Simulation summary

formula; symmetry; theory; result; expt.
FrOsF6 (francium osmium fluoride); R-3m; DFT (r2SCAN); "energy above hull 0.0 meV/atom; density 5.57 g/cm³; formation energy with spin-orbit coupling -2.407 eV/atom"; -
Hf2GaBi3; P-4m2; DFT (r2SCAN); "wavelength (dip in reflectance) 620 nm; reflectance (dip in reflectance) 48 %"; -
CsLiUCl6; P312; hybrid DFT (HSE06); calculated band gap 3.30 eV; -
CeAgVO5 (cerium silver vanadium oxide); C2/c; DFT (r2SCAN); "hole mass (at 7° from c) 3.5 m_e; hole mass (along b) 7.8 m_e; hole mass (at 7° from the normal to the bc plane) 7.9 m_e"; -
intermetallic Dy4FeGa12; Im-3m; DFT (r2SCAN); "colour CIELAB (L*) 83; colour CIELAB (a*) 0.00; colour CIELAB (b*) -1; colour CIELAB (C*) 1"; -
Na2TbTmSe4 (sodium terbium thulium selenide); P2/m; r²SCAN+rVV10; distance to the next valence band 0.00 eV; -
ScAg8; I4/mmm; DFT (r2SCAN); "unscreened plasma energy of free electrons 5.03 eV; least unscreened plasma energy over polarisations 4.84 eV; lowest plasmon 8.26 eV; plasmonic quality −ε1/ε2 at 633 nm 0.97; sunlight absorbed by an opaque piece 29 %; daylight through a 10 nm film 36 %"; -
MgZrPt4Zn2; P4/mmm; DFT (r2SCAN); volume 15.7 Å³/atom; -
C15H17N3O2; P2_1; r²SCAN+rVV10; "hole mass (along b) 9.7 m_e; hole mass (at 3° from [10−1]) 10 m_e"; -
Cu3Au-type NaPb3; -; DFT (r2SCAN); "mean Bader basin volume (Na) 10.1 Å³; mean Bader basin volume (Pb) 35.7 Å³"; -
Th(SO4)(TeO3); P2_1/c; r²SCAN+rVV10; volume 13.7 Å³/atom; volume = 14.48 Å³/atom (293 K, diffraction)
SrRh4As2 (strontium rhodium arsenide); P4_2/mnm; DFT (r2SCAN); calculated band gap 0.00 eV; -
Sr3AcFe2O8 (strontium actinium iron oxide); Amm2; hybrid DFT (HSE06); "sizes of the largest moments within atomic spheres (Fe) 3.79 μB; sizes of the largest moments within atomic spheres (O) 0.12 μB"; -
Y6MgTe8 (yttrium magnesium telluride); Fm-3m; r²SCAN+rVV10; "unscreened plasma energy of free electrons 3.95 eV; lowest plasmon 15.78 eV; sunlight absorbed by an opaque piece 63 %; daylight through a 10 nm film 87 %; mean interband ε2 from 800 to 2500 nm 2.9"; -
TaRh2; I41/amd; DFT (r2SCAN); "states at Fermi level with spin-orbit coupling 0.46 per eV per atom; cohesive energy with spin-orbit coupling 6.64 eV/atom"; -
intermetallic YbSn; P4/mmm; DFT (r2SCAN); "electrons per atom (filled shells, Sn 5p) 2.6; band centre from the Fermi level (filled shells, Sn 5p) -2.41 eV"; -